When zinc-blende SiGe(110) surface in F4̄3m, #216 (H-passivated thin film, t = 9.9 Å) is calculated with HSE06@PBE, the computed band gap Eg is 1.77 eV. Measurements on Si0.5Ge0.5 (alloy, amorphous) find an optical gap of 1.43 eV (film, hydrogenated a-Si,Ge:H, about 50 at.% Ge, magnetron sputtered, Tauc plot). We ran GFN1-xTB (tight binding) on AlGaB10N10As2 in P1 and found that its computed band gap Eg is 0.63 eV. We ran PBEsol+D3(BJ) on a 2D form of Hf₂S₃Se in Cm, #8 (3L) and found that its computed band gap Eg is 0.49 eV. We ran DFT (PBE) on In₃GaN₄ in C2/m, #12 and found that its computed band gap Eg is 0.41 eV. We ran vdW-DF-cx on FeNiB in Fmmm, #69 and found that its computed band gap Eg is 0.00 eV. When a 2D form of AlGa₃Te₄ is calculated with DFT (PBEsol), the computed band gap Eg is 1.11 eV. When TiSiN₂O(010) surface in Cc, #9 (film thickness 5.8 Å) is calculated with HSE06 hybrid DFT, the computed band gap Eg is 3.14 eV. When 4H-stannic sulfide is calculated with PBEsol+D3, the computed band gap Eg is 0.66 eV. When SnS2 (P63mc) is measured, the band gap is 2.22 eV (4-layer polytype, optical absorption). When a thin film exposing the (111) face of Al (aluminium) (roughly 12 Å in thickness, outermost Al sites occupied by Cu) is calculated with DFT-LDA, the computed band gap Eg is 0.00 eV. We ran DFT (PBE) on the (100) surface of HfZrC2 in P4/nmm (9.8 Å film) and found that its computed band gap Eg is 0.00 eV. We ran r2SCAN meta-GGA on the (11-20) surface of LiCrSSe in R3m (7.2 Å film) and found that its computed band gap Eg is 0.38 eV. When InBr (indium monobromide) in Cmcm, #63 is calculated with DFT-LDA, the computed band gap Eg is 0.99 eV. As measured, it has a band gap of 2.13 eV (an indirect exciton gap, at 2 K, by wavelength-modulated absorption, on a single crystal). We ran WC on FeNiSi4 in R-3m and found that its computed band gap Eg is 0.00 eV. We ran r2SCAN meta-GGA on zinc-blende gallium monophosphide in F4̄3m, #216 and found that its computed band gap Eg is 1.87 eV. As measured, it has a band gap of 2.26 eV (300 K). We ran DFT (PBE) on chalcopyrite zinc silicon diarsenide and found that its computed band gap Eg is 1.26 eV. When it is measured, the band gap is 1.7 eV. We ran PBE0@PBE on Ga3Bi3Al2O12 in R3 and found that its computed band gap Eg is 3.86 eV. When Ga2InN3 in P21/m is calculated with DFT (PBEsol), the computed band gap Eg is 0.00 eV. When the (110) surface of B2 RuAl in Pm-3m (16.8 Å film) is calculated with r2SCAN meta-GGA, the computed band gap Eg is 0.00 eV. When bulk RuAl (Pm-3m) is measured, the band gap is 0 eV (metallic, no gap). When Pb₃CdTe₄ in R3̄m, #166 is calculated with r2SCAN meta-GGA, the computed band gap Eg is 0.50 eV. When PdNiSi₂(010) surface in Pmn2₁, #31 (film thickness 10.7 Å) is calculated with vdW-DF2, the computed band gap Eg is 0.00 eV. When TiMo₂Co₂Si₃ in Cmcm, #63 is calculated with DFT (PBE), the computed band gap Eg is 0.00 eV. When a 2D form of 4H-plumbous iodide in P6₃mc, #186 (3L) is calculated with r2SCAN+rVV10, the computed band gap Eg is 2.72 eV. In experiments on PbI2 (P63mc), the optical gap is 2.58 eV (nanostructure, 3 layers, 3 nm, 4 K, exciton photoluminescence peak wavelength). When a sheet of PtS2 in P-3m1 (4 layers) is calculated with HSE06 hybrid DFT, the computed band gap Eg is 0.91 eV. Measurements on PtS2 (P-3m1) find an optical gap of 1.6 eV (nanostructure, 1 layer). We ran DFT (PBEsol) on a thin film exposing the (0001) face of TaSi₂ (tantalum disilicide) (roughly 9 Å in thickness, outermost Ta sites occupied by Zr) and found that its computed band gap Eg is 0.00 eV. We ran DFT-LDA on In₃GaS₄ in Pm, #6 and found that its computed band gap Eg is 0.58 eV. When LiNbO3-type ZnTiO3 in R3c is calculated with HSE06 hybrid DFT, the computed band gap Eg is 4.46 eV. Experiment gives ZnTiO3 (R-3) a band gap of 3.06 eV. We ran DFT (PBEsol) on Al5CuNi4 in C2/m and found that its computed band gap Eg is 0.00 eV. We ran rVV10 on In₆Ga₂Te₇S in Amm2, #38 and found that its computed band gap Eg is 0.00 eV. We ran DFT-LDA on a 2D form of Bi₂S₃ (bismuth sulphide) in R3̄m, #166 (3L) and found that its computed band gap Eg is 0.66 eV. As measured, bulk Bi2S3 (orthorhombic, Pnma) has a band gap of 1.3 eV. When ZrTa₂Si₆(001) surface in C222, #21 (film thickness 20.1 Å) is calculated with DFT (PBE), the computed band gap Eg is 0.00 eV. We ran DFT (PBEsol) on L10 MnGa(110) surface (film thickness 3.8 Å) and found that its computed band gap Eg is 0.00 eV. We ran DFT (PBEsol) on LaPt₂GeSi(010) surface in Pmm2, #25 (film thickness 15.1 Å) and found that its computed band gap Eg is 0.00 eV.